Task: estimate the PBE result for PbTiO2Se (space group P4/mmm).
Answer: Hill-averaged shear modulus GH 54.70 GPa, VRH-averaged elastic modulus E 139.7 GPa, single-crystal elastic constant C11 243.4 GPa, single-crystal elastic constant C12 139.6 GPa, single-crystal elastic constant C13 28.27 GPa and single-crystal elastic constant C33 142.1 GPa

Task: estimate the PET-OMat-S (machine-learned potential) result for SnPb2SeTe2 (space group P-3m1).
Answer: Hill-averaged shear modulus GH 20.06 GPa, VRH-averaged elastic modulus E 51.73 GPa, single-crystal elastic constant C11 66.72 GPa, single-crystal elastic constant C12 22.19 GPa, single-crystal elastic constant C13 34.00 GPa and single-crystal elastic constant C33 55.19 GPa

Q: What does PET-MAD-S 1.6 (machine-learned potential) give for ordered Cd0.5Hg0.5S (space group Pmn21) (on the lattice of CdHgSe2)?
A: The Hill-averaged shear modulus GH is 18.24 GPa, the VRH-averaged elastic modulus E is 45.20 GPa, the νH is 0.239, the polycrystalline longitudinal sound velocity is 3.157 km s⁻¹, the speed of sound (shear waves, polycrystal) is 1.849 km s⁻¹ and the Debye temperature ΘD from the average sound velocity is 197.9 K.

Task: estimate the optB88-vdW result for ordered W0.5Mo0.5Te2 (space group P-6m2).
Answer: Hill-averaged shear modulus GH 25.08 GPa, VRH-averaged elastic modulus E 61.46 GPa, single-crystal elastic constant C11 119.3 GPa, single-crystal elastic constant C12 31.84 GPa and single-crystal elastic constant C13 10.71 GPa

Q: What does MACE-MPA-0 (machine-learned potential) give for SnSrTi2O6 (space group Fm-3m)?
A: The Hill-averaged shear modulus GH is 96.64 GPa, the VRH-averaged elastic modulus E is 246.5 GPa, the single-crystal elastic constant C11 is 311.1 GPa, the single-crystal elastic constant C12 is 119.0 GPa, the single-crystal elastic constant C44 is 97.06 GPa and the νH is 0.276.

Q: What does PET-OMat-S (machine-learned potential) give for YScAlN3 (space group P3m1)?
A: The Hill-averaged shear modulus GH is 105.7 GPa, the VRH-averaged elastic modulus E is 266.5 GPa, the single-crystal elastic constant C11 is 342.2 GPa, the single-crystal elastic constant C12 is 127.2 GPa, the single-crystal elastic constant C13 is 82.79 GPa and the single-crystal elastic constant C33 is 400.4 GPa.

Q: What does PET-MAD-S 1.6 (machine-learned potential) give for ordered AlAs0.5P0.5 (space group P3m1)?
A: The Hill-averaged shear modulus GH is 43.95 GPa, the VRH-averaged elastic modulus E is 110.2 GPa, the single-crystal elastic constant C11 is 139.5 GPa, the single-crystal elastic constant C12 is 50.35 GPa, the single-crystal elastic constant C13 is 32.30 GPa and the single-crystal elastic constant C33 is 160.8 GPa.

Task: estimate the SevenNet-l3i5 (machine-learned potential) result for InAl2Sb2As (space group P3m1).
Answer: Hill-averaged shear modulus GH 18.50 GPa, VRH-averaged elastic modulus E 49.36 GPa, single-crystal elastic constant C11 75.88 GPa, single-crystal elastic constant C12 36.36 GPa, single-crystal elastic constant C13 34.40 GPa and single-crystal elastic constant C33 84.19 GPa

Q: What does PET-OMat-S (machine-learned potential) give for DyY (space group R-3m)?
A: The Hill-averaged shear modulus GH is 17.58 GPa, the VRH-averaged elastic modulus E is 45.51 GPa, the total-energy difference E − E_P-6m2 is 20.08 meV per atom, the νH is 0.294, the polycrystalline longitudinal sound velocity is 3.031 km s⁻¹ and the speed of sound (shear waves, polycrystal) is 1.637 km s⁻¹.

Q: What does PET-OMAD-S (machine-learned potential) give for GaB2P3 (space group I-4m2)?
A: The Hill-averaged shear modulus GH is 78.63 GPa, the VRH-averaged elastic modulus E is 195.6 GPa, the single-crystal elastic constant C11 is 240.5 GPa, the single-crystal elastic constant C12 is 50.30 GPa, the single-crystal elastic constant C13 is 82.54 GPa and the single-crystal elastic constant C33 is 235.5 GPa.

Task: estimate the PET-OMat-S (machine-learned potential) result for Ag5CuSn2 (space group Pm).
Answer: Hill-averaged shear modulus GH 15.29 GPa and VRH-averaged elastic modulus E 42.94 GPa

Q: What does PET-OMat-S (machine-learned potential) give for Hf3Zr2CN4 (space group R3m)?
A: The Hill-averaged shear modulus GH is 144.4 GPa, the VRH-averaged elastic modulus E is 361.3 GPa, the single-crystal elastic constant C11 is 428.0 GPa, the single-crystal elastic constant C12 is 139.3 GPa, the single-crystal elastic constant C13 is 160.5 GPa and the single-crystal elastic constant C33 is 398.4 GPa.

Q: What does LDA give for β-tin nitride?
A: The Hill-averaged shear modulus GH is 31.95 GPa, the VRH-averaged elastic modulus E is 88.08 GPa, the single-crystal elastic constant C11 is 148.4 GPa, the single-crystal elastic constant C12 is 114.2 GPa and the single-crystal elastic constant C13 is 76.01 GPa.
When Sn3N4 (γ, spinel, Fd-3m) is measured, the shear modulus is 64 GPa (nanoindentation).

Q: What does SevenNet-0 (machine-learned potential) give for ordered ZrVW0.5Mo0.5 (space group C2/m)?
A: The Hill-averaged shear modulus GH is 19.55 GPa and the VRH-averaged elastic modulus E is 56.49 GPa.

Task: estimate the PET-OMat-S (machine-learned potential) result for ordered Ta0.2Nb0.8N (space group P-6m2).
Answer: Hill-averaged shear modulus GH 214.9 GPa, VRH-averaged elastic modulus E 527.6 GPa, single-crystal elastic constant C11 591.7 GPa, single-crystal elastic constant C12 184.9 GPa, single-crystal elastic constant C13 150.7 GPa and single-crystal elastic constant C33 759.4 GPa

Task: estimate the r2SCAN result for RuFeS4 (space group P2/m).
Answer: Hill-averaged shear modulus GH 123.0 GPa, VRH-averaged elastic modulus E 294.2 GPa, νH 0.196, polycrystalline longitudinal sound velocity 7.729 km s⁻¹ and speed of sound (shear waves, polycrystal) 4.753 km s⁻¹

Q: What does EAM (force field) give for Co2AgPd (space group P2/m)?
A: The Hill-averaged shear modulus GH is 57.09 GPa, the VRH-averaged elastic modulus E is 154.7 GPa, the νH is 0.355, the polycrystalline longitudinal sound velocity is 5.026 km s⁻¹, the speed of sound (shear waves, polycrystal) is 2.383 km s⁻¹ and the Debye temperature ΘD from the average sound velocity is 333.5 K.

Q: What does LDA give for ScSbO4 (space group I41/amd)?
A: The Hill-averaged shear modulus GH is 41.02 GPa, the VRH-averaged elastic modulus E is 113.4 GPa, the single-crystal elastic constant C11 is 249.8 GPa, the single-crystal elastic constant C12 is 88.61 GPa and the single-crystal elastic constant C13 is 113.7 GPa.

Q: What does MACE-MPA-0 (machine-learned potential) give for FeCo3PtNi3 (space group P-4m2)?
A: The Hill-averaged shear modulus GH is 104.9 GPa, the VRH-averaged elastic modulus E is 269.3 GPa, the single-crystal elastic constant C11 is 300.2 GPa, the single-crystal elastic constant C12 is 154.8 GPa, the single-crystal elastic constant C13 is 166.1 GPa and the single-crystal elastic constant C33 is 298.5 GPa.

Q: What does PET-OMat-S+D3(BJ) (machine-learned potential) give for ordered ZnSn0.5Ge0.5N2 (space group Pc)?
A: The Hill-averaged shear modulus GH is 79.59 GPa and the VRH-averaged elastic modulus E is 203.7 GPa.

Task: estimate the MACE-MPA-0 (machine-learned potential) result for ordered Hg0.5Zn0.5S (space group P3m1).
Answer: Hill-averaged shear modulus GH 20.85 GPa, VRH-averaged elastic modulus E 55.73 GPa, single-crystal elastic constant C11 81.95 GPa, single-crystal elastic constant C12 44.50 GPa, single-crystal elastic constant C13 37.29 GPa and single-crystal elastic constant C33 110.3 GPa

Task: estimate the PBE result for zinc-blende Sn0.5Ge0.5.
Answer: Hill-averaged shear modulus GH 29.11 GPa, VRH-averaged elastic modulus E 71.54 GPa, single-crystal elastic constant C11 72.14 GPa, single-crystal elastic constant C12 29.81 GPa and single-crystal elastic constant C44 36.05 GPa

Task: estimate the PET-MAD-S 1.6 (machine-learned potential) result for InSi2SbO8 (space group I-4m2).
Answer: Hill-averaged shear modulus GH 98.49 GPa, VRH-averaged elastic modulus E 254.5 GPa, single-crystal elastic constant C11 365.3 GPa, single-crystal elastic constant C12 58.97 GPa, single-crystal elastic constant C13 139.1 GPa and single-crystal elastic constant C33 473.4 GPa

Task: estimate the PBE+D3(BJ) result for HfZr3S2Se6 (space group Pm).
Answer: Hill-averaged shear modulus GH 26.78 GPa and VRH-averaged elastic modulus E 64.71 GPa

Q: What does EAM (force field) give for hcp silver?
A: The Hill-averaged shear modulus GH is 30.10 GPa, the VRH-averaged elastic modulus E is 82.41 GPa, the single-crystal elastic constant C11 is 152.6 GPa, the single-crystal elastic constant C12 is 92.89 GPa, the single-crystal elastic constant C13 is 68.86 GPa and the single-crystal elastic constant C33 is 178.0 GPa.
Measurements on Ag (Fm-3m) find a shear modulus of 27 GPa (approximate). Measurements on Ag (fcc, Fm-3m) find a Young's modulus of 82.7 GPa.

Q: What does PBEsol give for alpha-germanium nitride?
A: The Hill-averaged shear modulus GH is 90.27 GPa, the VRH-averaged elastic modulus E is 230.9 GPa, the single-crystal elastic constant C11 is 298.3 GPa, the single-crystal elastic constant C12 is 118.0 GPa and the single-crystal elastic constant C13 is 103.4 GPa.
Experiment gives Ge3N4 (Fd-3m) a shear modulus of 188 GPa (laser ultrasonics).

Q: What does PET-OMat-S (machine-learned potential) give for Ni2HfSnO6 (space group R3)?
A: The Hill-averaged shear modulus GH is 73.09 GPa, the VRH-averaged elastic modulus E is 190.3 GPa, the single-crystal elastic constant C11 is 284.0 GPa, the single-crystal elastic constant C12 is 140.4 GPa, the single-crystal elastic constant C13 is 99.33 GPa and the single-crystal elastic constant C33 is 218.6 GPa.

Q: What does MACE-MPA-0 (machine-learned potential) give for ordered BiGa0.5In0.5Se3 (space group P-6m2)?
A: The Hill-averaged shear modulus GH is 9.08 GPa, the VRH-averaged elastic modulus E is 25.61 GPa, the single-crystal elastic constant C11 is 57.21 GPa, the single-crystal elastic constant C12 is 51.99 GPa, the single-crystal elastic constant C13 is 35.89 GPa and the single-crystal elastic constant C33 is 68.05 GPa.

Task: estimate the MACE-MPA-0 (machine-learned potential) result for PdCd3 (space group Pm-3m).
Answer: Hill-averaged shear modulus GH 23.20 GPa, VRH-averaged elastic modulus E 63.29 GPa, single-crystal elastic constant C11 95.86 GPa, single-crystal elastic constant C12 68.39 GPa, single-crystal elastic constant C44 32.96 GPa and νH 0.364

Task: estimate the MACE-MPA-0+D3(BJ) (machine-learned potential) result for Sc2SiGeO7 (space group Cm).
Answer: Hill-averaged shear modulus GH 58.99 GPa, VRH-averaged elastic modulus E 156.2 GPa, νH 0.324, polycrystalline longitudinal sound velocity 7.757 km s⁻¹, speed of sound (shear waves, polycrystal) 3.958 km s⁻¹ and Debye temperature ΘD from the average sound velocity 574.6 K

Task: estimate the MACE-MPA-0 (machine-learned potential) result for Ti4Cr4CN7 (space group Amm2).
Answer: Hill-averaged shear modulus GH 87.81 GPa, VRH-averaged elastic modulus E 226.0 GPa, νH 0.287, polycrystalline longitudinal sound velocity 7.024 km s⁻¹, speed of sound (shear waves, polycrystal) 3.841 km s⁻¹ and Debye temperature ΘD from the average sound velocity 615.7 K

Task: estimate the MACE-MPA-0+D3(BJ) (machine-learned potential) result for AgGaCl4 (space group C2/m).
Answer: Hill-averaged shear modulus GH 8.15 GPa, VRH-averaged elastic modulus E 21.31 GPa and νH 0.308